CuC4NH3I (P-1): calculated and measured properties

### Band gap
| source | value | notes |
|---|---|---|
| DFT (LDA) | 0.75 eV | calculated |
| hybrid DFT (HSE06) | 1.89 eV | calculated |
| DFT (r2SCAN) | 0.91 eV | calculated |
| HSE06+D3 | 2.01 eV | calculated |
| mBEEF | 1.01 eV | calculated |
| rev-vdW-DF2 | 0.77 eV | calculated |
| r2SCAN+rVV10 | 0.91 eV | calculated |
| r2SCAN+D3(BJ) | 0.89 eV | calculated |
| lab | 2.28 eV | optical gap, powder, diffuse reflectance |